Calculated properties

At the HSE06@PBE level, zirconia (P4₂/nmc, tetragonal) (+1% [100] uniaxial strain) shows a calculated direct gap Eg,dir of 6.144 eV. Measurements on ZrO2 (tetragonal, P42/nmc) find a smallest direct gap of 5.87 eV (film, nanostructure, 5 nm layers in Al2O3 nanolaminate, Al2O3 absorption subtracted, optical transmission and reflection).

According to DFT-PBE, a two-dimensional crystal of Al₂BN₃ (under an in-plane biaxial strain of -1%) has an E_vac − E_VBM of 5.31 eV.

At the DFT-r2SCAN level, ordered In₀.₅Al₀.₅N (Pna2₁, orthorhombic) (+1% [010] uniaxial strain) shows an a-axis length of 5.694 angstrom, a b lattice parameter of 6.713 angstrom, a lattice parameter c of 5.350 angstrom, a calculated density of 5.516 g/cm³, a ⟨dNN⟩ of 1.957 angstrom and a d_min(N–first shell) of 1.886 angstrom.

According to LAK, Pb₃ZrTi₂O₉ (P4/mmm, tetragonal) has a calculated bandgap energy of 2.19 eV.

At the DFT-PBEsol level, Hf2CN (P4/mmm) (at 8 GPa) shows a calculated bandgap energy of 0.00 eV.

At the PBE+D3(BJ) level, ordered InSe₀.₇₅S₀.₂₅ (R3m, rhombohedral) (biaxially strained by -2.4% in the (0001) plane) shows a calculated direct gap Eg,dir of 0.655 eV.

At the DFT-PBEsol level, Ti₄HfCN₄ (R3m, rhombohedral) (biaxially strained by -1.5% in the (0001) plane) shows an out-of-plane strain normal to (0001) of 1.080 %.

According to GFN1-xTB (tight binding), carbon (R3̄m, rhombohedral) (biaxially strained by +2% in the (0001) plane) (remark: without LO-TO splitting) has a highest phonon wavenumber at q = 0 (without LO–TO splitting) of 1381 cm-1. As measured, unstrained C (diamond, Fd-3m) has a highest zone-centre phonon of 1333 cm⁻¹ (single crystal, confocal micro-Raman).

At the MACE-MPA-0 (machine-learned potential) level, InAl2GaS6 (R3) shows a Hill-averaged shear modulus GH of 33.50 GPa, a Young's modulus E in the Hill approximation of 88.98 GPa, a second-order elastic constant C11 of 142.6 GPa, a second-order elastic constant C12 of 72.73 GPa, a second-order elastic constant C13 of 50.57 GPa and a second-order elastic constant C33 of 144.2 GPa.

At the AM05 level, δ-Pd₂Al₃ shows a density of electronic states g(E) within roughly 0.2 eV on either side of the Fermi level of 0.232 states/eV per atom.

According to rev-vdW-DF2, CuGe₂Zn₃O₆ (P4mm, tetragonal) has an a-axis length of 3.866 angstrom, a lattice parameter c of 11.11 angstrom, a calculated density of 5.009 g/cm³, a ⟨dNN⟩ of 2.033 angstrom, a d_min(O–first shell) of 1.964 angstrom and a distance from O to its farthest first-shell neighbor of 2.162 angstrom.

At the DFT (LDA) level, WC-type molybdenum phosphide (pressure: 10 GPa) (remark: without LO-TO splitting) shows a highest phonon wavenumber at q = 0 (without LO–TO splitting) of 449 cm-1. In the lab, MoP (P-6m2) at ambient pressure shows a highest zone-centre phonon of 409 cm⁻¹ (single crystal, Raman at room temperature).

According to MACE-MPA-0 (machine-learned potential), TaVO₄ (P2₁/c, monoclinic) has a wavenumber of the lowest-lying optical phonon at the Brillouin zone centre (negative if imaginary) of 73.10 cm-1.

At the DFT-PBEsol level, Mn₂Fe₃Pd₇ (Fmmm, orthorhombic) (fixed Mn₂Fe₃Ni₇ cell) shows a density of electronic states g(E) within roughly 0.4 eV on either side of the Fermi level of 1.178 states/eV per atom, a spin polarization ratio near the Fermi energy of 11.82 % and a maximum local spin moment of 2.526 μ_B.

According to r2SCAN+D3(BJ), 1T-tin diselenide (pressure: 3 GPa) has an a-axis length of 3.783 angstrom, a lattice parameter c of 5.872 angstrom, a calculated density of 6.314 g/cm³, a ⟨dNN⟩ of 2.691 angstrom and an average distance from the Sn site to its 6 nearest neighbors of 2.691 angstrom. When SnSe2 (P-3m1) at ambient pressure is measured, a = 3.811, c = 6.137 Å (powder X-ray diffraction). When SnSe2 (trigonal, P-3m1) at ambient pressure is measured, the density is 6.01 g/cm³.

According to DFT-PBEsol, Ti5CN4 (C2/m) (+1.5% shear strain between [001] and [010]) has a density of electronic states g(E) within roughly 0.2 eV on either side of the Fermi level of 0.349 states/eV per atom, a strain energy of 1.487 meV/atom and a stress in shear of 3.383 GPa.

According to WC, LiAu2 (P-3m1) has a density of electronic states g(E) within roughly 0.2 eV on either side of the Fermi level of 0.253 states/eV per atom and a mean carrier speed at the Fermi energy of 11.95 10⁵ m/s.

According to DFT-PBEsol, NbMoS₄ (P6̄m2, hexagonal) (remark: doubtful: it includes the strain energy of another functional's geometry) has a ΔHf of -1.05 eV/atom.

At the DFT-r2SCAN level, PtPdSi (F4̄3m, cubic) shows a density of electronic states g(E) within roughly 0.4 eV on either side of the Fermi level of 0.396 states/eV per atom.

At the DFT-PBEsol level, ZrNiGe2Si2 (C2) shows a calculated density of 6.313 g/cm³, a ⟨dNN⟩ of 2.577 angstrom, an a-axis length of 5.045 angstrom, a b lattice parameter of 8.207 angstrom, a lattice parameter c of 5.070 angstrom and a β (conventional cell) of 118.3 °.

According to TPSS, D022 TaGa₃ has a density of electronic states g(E) within roughly 0.2 eV on either side of the Fermi level of 0.195 states/eV per atom and a mean carrier speed at the Fermi energy of 3.727 10⁵ m/s.

At the DFT-r2SCAN level, NbRh (Pmma, orthorhombic) shows an atomic volume of 15.7 Å^3/atom. When it is measured, the volume is 15.25 Å³/atom (diffraction).

According to AM05, hexagonal La2O3 (P-3m1) (remark: doubtful: it includes the strain energy of another functional's geometry) has a ΔHf of -3.36 eV/atom. In experiments on it, the formation enthalpy is -1793.7 kJ/mol (A-type hexagonal).

At the DFT-PBEsol level, Mn₅FeSn₂ (Amm2, orthorhombic) (+2% [010] uniaxial strain) shows an a-axis length of 4.205 angstrom, a b lattice parameter of 5.476 angstrom, a lattice parameter c of 9.217 angstrom, a calculated density of 8.888 g/cm³, a ⟨dNN⟩ of 2.482 angstrom and a d_min(Sn–first shell) of 2.684 angstrom.

At the PBE+SOC level, CsCdI₂Br (Pmm2, orthorhombic) shows an energy relative to the Pmmm ordering of 7.424 meV/atom.

According to DFT-PBE, ordered Si₀.₂₅Ge₀.₇₅ (P3m1, trigonal) (+3% equibiaxial strain in (0001), other strain components zero) has a strain energy of 20.40 meV/atom and a mean biaxial stress (tension positive) of 4.426 GPa.

According to HSE06@PBE, 14H-SiC (P3m1) has a calculated direct gap Eg,dir of 3.987 eV. Experimentally, SiC (cubic, F-43m) has a smallest direct gap of 6.0 eV (300 K).

At the DFT-PBEsol level, lithium aluminate (P3m1, trigonal) shows a calculated density of 2.749 g/cm³, a ⟨dNN⟩ of 1.773 angstrom, an a-axis length of 3.047 angstrom, a lattice parameter c of 4.950 angstrom and an average distance from the Li site to its 4 nearest neighbors of 1.907 angstrom. In experiments on LiAlO2 (phase not stated), the density is 2.55 g/cm³.

At the SevenNet-l3i5 (machine-learned potential) level, RuCo₅ (P3̄m1, trigonal) (biaxially strained by -1.2% in the (0001) plane) shows a strain energy of 4.698 meV/atom and a mean biaxial stress (tension positive) of -5.449 GPa.

According to PBE+D3, ordered KAl₁.₅Ga₁.₅ (R3m, rhombohedral) (fixed K₂In₃Ga₃ cell) has a density of electronic states g(E) within roughly 0.2 eV on either side of the Fermi level of 0.267 states/eV per atom.

According to DFT-PBE, LaMn5Al7 (C2) has a ΔHf of -0.26 eV/atom.

At the DFT-PBEsol level, Mg3Cd5O8 (Pm) shows a harmonic mean of the directional hole effective masses of 0.458 mₑ.